Simulation summary

AlPt5 (110) surface (C2/m), 10.9 Å film by HISS => work function 5.19 eV
Mg9SrY2 (C2/m), Ca_{Mg} center (site 2 of 3), 1 in 27 by optPBE-vdW (remark: doubtful: it includes the strain energy of another functional's geometry) => substitution energy 0.44 eV
Al2NiSc (Cmcm) by r2SCAN+rVV10 => energy of formation -0.69 eV per atom
Cu2Ga2Y (Fmmm) by PBEsol => calculated band gap 0.00 eV
chalcopyrite AgAlSe2, C_{Se} center, 1 in 16 by WC (remark: doubtful: it includes the strain energy of another functional's geometry) => substitution energy 4.14 eV
AgHfZr (I4mm), Ti_{Zr} center, 1 in 9 by PBEsol => density of states within about 0.4 eV of the Fermi level 0.630 states/eV per atom
SnSSe (P3m1), neutral Se-on-S antisite (site 3 of 4), 36-atom cell by MVS => calculated widest gap near the Fermi level 1.326 eV, calculated gap between filled and empty levels 1.326 eV [measured: SnSSe (alloy, P-3m1): band gap = 1.59 eV (nanostructure, diffuse reflectance)]
HfPo (001) surface (Fm-3m), 5.9 Å film by r2SCAN => surface energy -0.56 J/m²